Computed values

At the PBEsol level, the (0001) trigonal Ca2IrZn6 surface in No. 164 (17.9 Å film) shows a calculated bandgap of 0.00 eV.
At the HSE06 level, hexagonal YHg3 in No. 194 shows a calculated bandgap of 0.00 eV. Measurements on it find a band gap of 0 eV (a metal, no gap).
According to DSH, orthorhombic ordered BiAl0.5Ga0.5O3 in No. 27 (remark: doubtful: the k-points may have missed a band edge, or a crossing of bands) has a calculated bandgap of 4.03 eV.
At the HISS level, the (010) surface of Ca3Ga2Ge4 in C2/m (4.1 Å film) shows a calculated bandgap of 0.36 eV.
According to r²SCAN+SOC, the (110) surface of AuZn2Ga in P4/mmm (7.4 Å film) has a calculated bandgap of 0.00 eV.
At the r²SCAN+D3(BJ) level, rhombohedral ZrTiSnS6 in No. 146 shows a calculated bandgap of 0.59 eV.
According to rev-vdW-DF2, monoclinic Mo3Re2S10 in No. 8 has a calculated bandgap of 0.00 eV.
At the PBEsol level, the (100) surface of Y2Pt2Bi in P4/mbm (7.9 Å film) shows a calculated bandgap of 0.00 eV.
At the r2SCAN level, trigonal In3AlGa2Sb6 in No. 157 (remark: doubtful: the gap is so narrow that the bands may be crossed or inverted) shows a calculated bandgap of 0.09 eV.
According to PBEsol, the (10-11) rhombohedral Mg4Au2Sn surface in No. 166 (11.9 Å film) has a calculated bandgap of 0.00 eV.
At the PBEsol level, the (11-20) rhombohedral KBiSe2 surface in No. 160 (4.2 Å film) shows a calculated bandgap of 2.10 eV. Experimentally, bulk KBiSe2 (R-3m) has a band gap of 1.09 eV (powder, diffuse reflectance).
According to rev-vdW-DF2, the (100) tetragonal IrRh3 surface in No. 139 (7.6 Å film) has a calculated bandgap of 0.00 eV.
According to r2SCAN, the (100) tetragonal ScPtIn2 surface in No. 139 (4.5 Å film) has a calculated bandgap of 0.00 eV.
According to mTASK, tetragonal Ag2CdGeS4 in No. 82 has a calculated bandgap of 2.20 eV. Experiment gives Ag2CdGeS4 (orthorhombic, Pna2_1, Pna21) a band gap of 2.32 eV.
According to r²SCAN+SOC, the (11-20) hexagonal Ir3Ni surface in No. 187 (8.1 Å film) has a calculated bandgap of 0.00 eV.
According to HSEsol, a thin film exposing the (010) face of LaCo2Zn5 (about 7 Å thick (on the ordered crystal's own axes)) has a calculated bandgap of 0.00 eV.
At the LDA level, monoclinic WMo2S3Te3 in No. 8 shows a calculated bandgap of 0.50 eV.
At the HISS level, a sheet of W2S3Te in P2/m (2 layers) shows a calculated bandgap of 1.92 eV.
At the HSE06+D3 level, monoclinic ordered BiSbSe0.5Te2.5 in No. 10 shows a calculated bandgap of 0.47 eV.
At the HSE06 level, tetragonal LaZnSi in No. 109 shows a calculated bandgap of 0.00 eV.
According to r²SCAN-L, BaMgAu in P4/nmm has a calculated bandgap of 0.00 eV.
According to HSE06, the (11-20) rhombohedral ordered Cd0.6Hg0.4S0.4Te0.6 surface in No. 160 (4.4 Å film) has a calculated bandgap of 2.43 eV.
According to r²SCAN+D4, orthorhombic Mg2Au3Ag3 in No. 71 has a calculated bandgap of 0.00 eV.
According to WC, cubic Ba6MgPbO2 in No. 225 has a calculated bandgap of 0.00 eV.